First-principles data

Q: What does MACE-MPA-0 (machine-learned potential) give for Mn3Fe9Co2Ni in Cm?
A: The volume per atom is 11.0 Å3/atom.

Task: estimate the DFT-PBEsol result for Sc5Cu4Al in P4/mmm (+3% uniaxial strain along [100]).
Answer: volume per atom 17.2 Å3/atom

Q: What does DFT-r2SCAN give for BaSrSc4O8 in F-43m?
A: The volume per atom is 14.7 Å3/atom.

Q: What does GAM give for HfNi6Ge6 in P6/mmm?
A: The volume per atom is 13.1 Å3/atom.

Q: What does DFT-r2SCAN give for ordered BaSi0.25Ge0.75 in Cm?
A: The volume per atom is 32.7 Å3/atom.

Q: What does PET-OMat-S (machine-learned potential) give for Ca2ZrSnS6 in P2_1/c (+0.8% biaxial strain in the (001) plane)?
A: The volume per atom is 22.8 Å3/atom.

Task: estimate the DFT-PBEsol result for AgMnPO5 in P-1.
Answer: volume per atom 10.8 Å3/atom

Task: estimate the DFT-r2SCAN result for CsLi2Br3 in P-4m2.
Answer: volume per atom 30.0 Å3/atom

Task: estimate the DFT-HSE06 result for ordered Sn0.1Ge0.3Si0.6 in Imm2.
Answer: volume per atom 22.0 Å3/atom

Task: estimate the MACE-MPA-0 (machine-learned potential) result for Mn3NP in Cmcm.
Answer: volume per atom 10.3 Å3/atom

Q: What does DFT-HSE06 give for LiAgAl2Se4 in I-4?
A: The volume per atom is 24.0 Å3/atom.

Q: What does DFT-PBEsol give for MoWIr4Al2 in P4/mmm?
A: The volume per atom is 14.0 Å3/atom.

Q: What does DFT (LDA) give for SrNiGa6 in P4/mmm?
A: The volume per atom is 17.5 Å3/atom.

As measured, NiSe2 (Pa-3) has a volume of 17.65 Å³/atom (diffraction).
Q: What does r2SCAN+rVV10 give for nickel diselenide in Pa-3?
A: The volume per atom is 17.0 Å3/atom.

Task: estimate the DFT-PBEsol result for LiAlW2O8 in P-3m1.
Answer: volume per atom 12.8 Å3/atom

Task: estimate the DFT-PBEsol result for Co2Pb3 in P-3m1.
Answer: volume per atom 19.8 Å3/atom

In experiments on Bi2Te3 (R-3m) at ambient pressure, the volume is 33.95 Å³/atom (diffraction).
Q: What does PET-OMAD-S (machine-learned potential) give for dibismuth tritelluride in R-3m (at 2 GPa)?
A: The volume per atom is 30.8 Å3/atom.

Q: What does DFT-r2SCAN give for GaAl4As4Sb in Imm2 (+0.75% biaxial strain in the (001) plane)?
A: The volume per atom is 24.2 Å3/atom.

Task: estimate the SevenNet-l3i5 (machine-learned potential) result for Nb3Ir4Ge4 in Immm.
Answer: volume per atom 16.3 Å3/atom

Task: estimate the rev-vdW-DF2 result for TiMnTe4 in C2/m (-1.6% biaxial strain in the (100) plane).
Answer: volume per atom 25.7 Å3/atom

Q: What does DFT-PBEsol give for K2BaIrO4 in I-4m2?
A: The volume per atom is 17.2 Å3/atom.

Task: estimate the DFT-PBEsol result for Ag2Cu7 in P-31m.
Answer: volume per atom 12.6 Å3/atom

Q: What does DFT-HSE06 give for TaVGe in Imma (-0.8% uniaxial strain along [100])?
A: The volume per atom is 14.9 Å3/atom.

Task: estimate the r2SCAN+D3(BJ) result for CCl2Se4 in Pna21 (remark: doubtful: it relaxed to a cell whose proportions differ from the given one's by over 8%).
Answer: volume per atom 25.3 Å3/atom

Q: What does DFT-PBEsol give for PtFe15 in Pm-3m?
A: The volume per atom is 11.3 Å3/atom.

Q: What does DFT-r2SCAN give for Al2TeO6 in P-31m (+3% biaxial strain in the (11-20) plane)?
A: The volume per atom is 9.6 Å3/atom.

Q: What does PET-OMat-S (machine-learned potential) give for Ba2CuO3 in Immm (+3.6% biaxial strain in the (001) plane)?
A: The volume per atom is 18.5 Å3/atom.

When unstrained Ti9O17 (P-1) is measured, the volume is 10.53 Å³/atom (diffraction).
Q: What does GFN1-xTB (tight binding) give for Magnéli phase Ti9O17 (+1% biaxial strain in the (010) plane)?
A: The volume per atom is 9.5 Å3/atom.

When MnAlGe (P4/nmm) is measured, the volume is 15.15 Å³/atom (diffraction).
Task: estimate the DFT (LDA) result for MnAlGe in Pmmn (spins 90° spiral) (remark: doubtful).
Answer: volume per atom 14.1 Å3/atom

Task: estimate the DFT (LDA) result for nickel trialuminide in Pmmm.
Answer: volume per atom 13.5 Å3/atom

When PbF4 (I4/mmm) is measured, the volume is 14.48 Å³/atom (diffraction).
Q: What does HSE06+D3 give for lead(IV) fluoride in C2/c (remark: doubtful: two programs disagree under rev-vdW-DF2)?
A: The volume per atom is 12.3 Å3/atom.

Task: estimate the DFT-r2SCAN result for Nb3TiSi2Sn2 in P-6m2.
Answer: volume per atom 19.1 Å3/atom